Calculated properties

crystal, space group, system, functional, calculated band gap [eV], experiment
tetragonal K2PbF2I4, I4/mmm, -, HSE, 1.3, -
K3TeO3F3, R3, -3% biaxial strain in the (0001) plane, HSE, 4.8, -
Pd3NiAu2, P4/mmm, -, LDA (VWN), 0.0, -
B1 TlCl, -, "(110) biaxial strain, ε = +2%", GW (G0W0 from r2SCAN), 3.7, unstrained TlCl (Pm-3m): band gap 3.22 eV (indirect)
Ca4CdSn2, R-3m, -, GGA-PBEsol, 0.0, -
YFe4Cu3O12, Im-3, spins parallel, r²SCAN, 0.0, -
orthorhombic Se, C2221, "uniaxial [100] strain of +1%, laterally clamped", GW (G0W0 from PBE), 1.5, unstrained Se (hexagonal tellurium structure): band gap 1.8 eV (298 K)
A7 P, R-3m, "+1% uniaxial strain along [1-100], other dimensions held", HSE06+D3(BJ), 0.0, unstrained P (black phosphorus): band gap 0.3 eV (layered)
orthorhombic Sc8SnPb3N2, Amm2, -, DFT-LDA, 0.0, -
monoclinic AlGaTeSSe, Pc, strained +1.12% in shear between [100] and [010], TASK, 2.9, -
Al7NSb6, I-4m2, -, HSE, 0.7, -
Sr2AuZn, P21/m, -, r²SCAN, 0.0, -
PdNb2S6, C2/m, at 1.5 GPa, optB88-vdW, 0.0, -
tetragonal SrAg2Si2, I4/mmm, "(001) biaxial strain, ε = -1%", GGA-PBEsol, 0.0, -
C6H2Br4, P21/c, -, M05-2X, 7.1, -
NaIn3Sb2Te2, P-4m2, on the lattice of AgIn3Sb2Te2, B3LYP, 1.4, -
cubic LuPt2Al, Fm-3m, fixed ScPt2Al cell, DFT-LDA, 0.0, -
trigonal YGeTaO6, P-31c, fixed YTiTaO6 cell, HSE, 5.0, -
cubic Au3Sn, Fm-3m, -, BEEF-vdW, 0.0, -
trigonal Ti2Ni12Si7, P-3, -, HSEsol, 0.0, -
AlGaO3, C2/c, -0.8% biaxial strain in the (001) plane, HSE, 5.0, "AlGaO3 (alloy, R-3c): band gap 6.45 eV (film, XPS energy-loss onset)"
monoclinic SrZrTi2O7, C2, -, HSE, 5.6, -
rhombohedral NaCl3, R-3m, -, HSE, 3.7, -
tetragonal Y3Os2Au, P4/mmm, -, HSEsol, 0.0, -